DFT results

With MACE-MPA-0 (machine-learned potential), we obtain for Ag3Cd (P6_3/mmc) (-1.5% axial strain in the [0001] direction) an energy relative to the unstrained cell of 1.253 meV/atom and a uniaxial stress, positive in tension of -1.428 GPa.
With PBE+D3(BJ), we obtain for ordered SnS0.75Se1.25 (Cm) (+2% (100) biaxial strain) a longest distance from Sn to its first shell of neighbours of 2.747 Å and a strain normal to the (100) plane of -2.315 %.
Calculations on B5N8Sc3 (P3m1) with PBE+D3(BJ) yield a volume of 10 Å³ per atom.
Calculations on O6Pb2SbSc (Imm2) with DFT (LDA) yield a computed band gap of 2.7 eV.
With DFT-PBEsol, we obtain for Au3InNi3Sn (Pmm2) a formation energy of 0.1 eV per atom.
With DFT-PBE, we obtain for Br3CsTi (P6_3/mmc) a lattice constant a of 7.979 Å, a lattice constant c of 6.022 Å, a density of 4.206 g/cm³, a mean distance to the nearest neighbour of 2.914 Å, a shortest distance from Cs to its first shell of neighbours of 3.843 Å and a longest distance from Cs to its first shell of neighbours of 3.990 Å. When Br3CsTi (P63/mmc) is measured, a = 7.656, c = 6.357 Å (diffraction).
Calculations on AlAsGaP (P3m1) (+0.5% (0001) biaxial strain) with DFT (LDA) yield a hole mass (harmonic mean over directions) of 0.205 m_e, an energy relative to the unstrained cell of 0.590 meV/atom and a mean in-plane stress, positive in tension of 0.927 GPa.
Calculations on CNNbTa (P3m1) (-1.2% axial strain in the [0001] direction) with SCAN yield a density of states within about 0.2 eV of the Fermi level of 0.475 states/eV per atom and a mean Fermi velocity of 4.007 10⁵ m/s.
With DFT (r2SCAN), we obtain for TiTaCu6 (Pmm2) a lattice constant a of 4.284 Å, a lattice constant b of 5.502 Å, a lattice constant c of 4.364 Å, a density of 9.849 g/cm³, a mean distance to the nearest neighbour of 2.524 Å and a shortest distance from Ti to its first shell of neighbours of 2.565 Å.
Calculations on CuPt-ordered Ga0.5Al0.5As (2 GPa) with DFT-PBEsol yield a volume of 22 Å³ per atom.
With DFT (r2SCAN), we obtain for stannic oxide (P6_222) a density of 3.670 g/cm³, a mean distance to the nearest neighbour of 1.925 Å, a lattice constant a of 5.990 Å, a lattice constant c of 6.584 Å and a shortest distance from Sn to another atom of 1.925 Å. Measurements on SnO2 (cassiterite, P42/mnm) find a density of 7 g/cm³ (synthetic).
Calculations on NZr3 (R-3c) with DFT-PBEsol yield an elastic constant C33 of 234.8 GPa and an elastic constant C44 of 74.98 GPa.